DFT results

crystal & symmetry & system & method & remark & result & experiment \\
\hline
TaSiC2 & P63mc & at 12 GPa & WC & - & D(EF) 0.360 states/eV per atom & - \\
A-type Y2O3 & P-3m1 & at 2.5 GPa & GLLB-SC & - & theoretical energy band gap 7.5 eV & Y2O3 (Ia-3) at ambient pressure: band gap = 5.6 eV (approximate) \\
CuInSn & P3m1 & - & DFT-PBE & - & formation energy 0.1 eV per atom & - \\
monoclinic silver lanthanum tungstate (LaAgW2O8) & No. 12 & biaxially strained by -2% in the (001) plane & DFT-PBEsol & - & longest O–neighbour distance in the first coordination sphere 2.117 angstrom; strain perpendicular to the (001) plane 2.162 % & - \\
orthorhombic GeAl & No. 65 & - & DFT-PBEsol & - & density of states within about 0.2 eV of the Fermi energy 0.438 states/eV per atom; average electron speed at the Fermi level 13.80 10⁵ m/s & - \\
tetragonal LiMgH2 (lithium magnesium hydride) & No. 123 & - & DFT-r2SCAN & - & formation energy 0.0 eV per atom & - \\
monoclinic Al3Ta3N8 (aluminum tantalum nitride) & No. 6 & - & DFT-PBEsol & - & harmonic average of the effective mass of holes over crystal directions 2.842 m_0 & - \\
trigonal NbSi5C6 & No. 156 & biaxially strained by +1.6% in the (0001) plane & DFT-PBEsol & - & theoretical energy band gap 0.0 eV & - \\
rhombohedral VAlO3 (vanadium aluminum oxide) & No. 148 & biaxially strained by -1.5% in the (0001) plane & optB86b-vdW & - & net magnetic moment μ 0.4 μB per atom & - \\
rhombohedral lithium hexafluoroarsenate (LiAsF6) & No. 148 & biaxially strained by -0.8% in the (0001) plane & DFT-r2SCAN & - & c 13.09 angstrom; average nearest-neighbor distance ⟨dNN⟩ 1.775 angstrom; d_min(As–first shell) 1.743 angstrom; longest As–neighbour distance in the first coordination sphere 1.743 angstrom; strain perpendicular to the (0001) plane 0.389 % & unstrained LiAsF6 (R-3): a = 5.016, c = 13.028 Å (powder XRD) \\
monoclinic SnGeSi & No. 8 & - & DFT-PBEsol & - & average volume per atom 25 Å³ per atom & - \\
ReMoO6 & P4/mmm & - & LAK & - & theoretical energy band gap 0.0 eV & - \\
W3SnS5Se3 & P3m1 & -4.5% uniaxial strain along [11-20] & GFN1-xTB (tight binding) & doubtful: it relaxed to a cell whose proportions differ from the given one's by over 8% & density of states within about 0.4 eV of the Fermi energy 0.189 states/eV per atom; E_strained − E_unstrained 18.18 meV atom⁻¹; tension-positive uniaxial stress -6.889 GPa & - \\
orthorhombic KScTi2O6 (potassium scandium titanium oxide) & No. 38 & under 10 GPa & DFT-r2SCAN & - & average electron effective mass 1.43 m_0 & - \\
rhombohedral PbSiCTe & No. 160 & under 1 GPa & r2SCAN+rVV10 & - & cell length a 3.784 angstrom; c 24.73 angstrom; crystal density 6.090 g cm⁻³; average nearest-neighbor distance ⟨dNN⟩ 2.124 angstrom; d_min(Pb–first shell) 2.414 angstrom; longest Pb–neighbour distance in the first coordination sphere 2.414 angstrom & - \\
rhombohedral MgZnO2 (magnesium zinc oxide) & No. 160 & biaxially strained by +1.2% in the (0001) plane & DFT-PBE & - & theoretical minimum vertical band gap 1.695 eV & MgZnO2 (alloy, P63mc): band gap = 4.5 eV (film) \\